At the r2SCAN+rVV10 level, Rb3SmBi2Te6 (C2/m) shows a volume of 38.2 Å³ per atom.
According to DFT-r2SCAN, ordered RuAs0.5P1.5 (Pm) has a mean Bader charge (Ru) of 0.14 e, a mean Bader charge (As) of 0.03 e and a mean Bader charge (P) of -0.11 e.
According to r2SCAN + spin-orbit coupling, MnSb3 (Pnma) has a magnetic anisotropy constant of 0.99 MJ/m³, a magnetic anisotropy energy of 0.68 meV per magnetic atom, a magnetic anisotropy field of 6.4 T, a magnetic hardness parameter of 2.87, a bound on the energy product of 30 kJ/m³ and a spin magnetisation of 0.39 T.
According to DFT-r2SCAN, Ti6RhTe2 (P-62m) has a unscreened plasma energy of free electrons of 2.83 eV, a least unscreened plasma energy over polarisations of 1.66 eV, a lowest plasmon of 17.55 eV, a plasmonic quality −ε1/ε2 at 633 nm of 0.11, a sunlight absorbed by an opaque piece of 41 % and a daylight through a 10 nm film of 23 %.
According to r2SCAN+rVV10, Li3Pb2Br7 (Cmc21) has a theoretical least direct gap of 3.56 eV and a theoretical band gap with spin-orbit coupling of 2.74 eV.
According to DFT-r2SCAN, CaMg4Au (Pmma) has a nearest neighbours (Mg–Au) of 2.69 Å and a nearest neighbours (Ca–Au) of 3.03 Å.
At the r2SCAN + spin-orbit coupling level, FeWN2 (P63/mmc) shows an orbital moments (spins along c, Fe) of 0.087 μB and an orbital moments (spins along a, Fe) of 0.054 μB.
At the DFT-r2SCAN level, goosecreekite (CaAl2Si6O16·5H2O) shows a volume of 11.4 Å³ per atom. In experiments on it, the volume is 11.36 Å³/atom (diffraction).
According to DFT-HSE06, BiAlGeO5 (C2/c) has a theoretical least direct gap of 3.73 eV, a theoretical band gap with spin-orbit coupling of 3.31 eV and a theoretical least direct gap with spin-orbit coupling of 3.33 eV.
At the DFT-HSE06 level, Rb2NbCl4F2 (C2/m) shows a sizes of the largest moments within atomic spheres (Nb) of 0.42 μB.
At the r2SCAN+rVV10 level, SrZnBi2 (Pnma) shows a plasma frequency of 1.61 eV, a rms Fermi velocity of 5.39 ×10⁵ m/s, a resistivity times mean free path of 128 ×10⁻¹⁶ Ω m², a lowest plasma frequency of 0.65 eV, a highest plasma frequency of 2.31 eV and a resistivity times mean free path along best axis of 72.8 ×10⁻¹⁶ Ω m².
According to DFT-r2SCAN, LaWBO6 (P21) has an electrons per atom (filled shells, B 2p) of 1.1, a band centre from the valence band top (filled shells, B 2p) of -5.14 eV, an electrons per atom (filled shells, O 2p) of 4.8 and a band centre from the valence band top (filled shells, O 2p) of -2.22 eV.
At the r2SCAN+rVV10 level, S (P212121) shows an elastic constant (C44) of 10.9 GPa, an elastic constant (C55) of 8.3 GPa and an elastic constant (C66) of 7.0 GPa.
At the r2SCAN+U level, Sr2InMoO6 (I4/mmm) shows an electrons per atom (filled shells, O 2p) of 5.1 and a band centre from the valence band top (filled shells, O 2p) of -3.68 eV.
According to DFT-r2SCAN, SrMg3Ga (P21/m) has an interband ε2 (3 eV) of 8.6 and an interband ε2 (5 eV) of 2.3.
At the r2SCAN+rVV10 level, KHg2O2I (P6222) shows a hole mass (in the ab plane) of 0.98 m_e.
At the r2SCAN shifted to the HSE06 gap level, Ca3Y2UN6 (C2/m) shows a refractive index at long wavelengths of 2.50, an electronic permittivity of 6.27, a refractive index at 589 nm of 2.68, a birefringence at long wavelengths of 0.106, a birefringence at 589 nm of 0.137 and a Abbe number of 9.3.
At the r2SCAN+U level, Cu9Ta16O48 (Fmmm) shows a mean Bader charge (Cu) of 1.15 e, a mean Bader charge (Ta) of 3.06 e and a mean Bader charge (O) of -1.24 e.
At the DFT-r2SCAN level, FeRh6Al5 (Cmmm) shows a log moment slope with log volume of 0.39 and a hydrostatic bulk modulus of 215 GPa.
At the DFT-r2SCAN level, Zr5InSn3 (P63/mcm) shows a nearest neighbours (Zr–In) of 2.89 Å, a nearest neighbours (Zr–Sn) of 2.96 Å and a nearest neighbours (Zr–Zr) of 2.98 Å.
At the DFT-r2SCAN level, Ca2Ru5B4 (Fmmm) shows a plasma frequency of 2.88 eV, a rms Fermi velocity of 2.88 ×10⁵ m/s, a resistivity times mean free path of 18.5 ×10⁻¹⁶ Ω m², a lowest plasma frequency of 1.73 eV, a highest plasma frequency of 3.60 eV and a resistivity times mean free path along best axis of 12.4 ×10⁻¹⁶ Ω m².
According to DFT-r2SCAN, LaMgIrIn3 (Pmma) has a mean Bader basin volume (La) of 24.4 Å³, a mean Bader basin volume (Mg) of 6.5 Å³, a mean Bader basin volume (Ir) of 28.9 Å³ and a mean Bader basin volume (In) of 26.0 Å³.
At the DFT-r2SCAN level, SrYb4Si5O17 (P21/m) shows a mean Bader charge (Sr) of 1.70 e, a mean Bader charge (Yb) of 2.23 e, a mean Bader charge (Si) of 3.32 e and a mean Bader charge (O) of -1.60 e.
According to r2SCAN+U, LiGa4VO8 (C2/m) has a mean spins with what they induce (V) of 2 μB.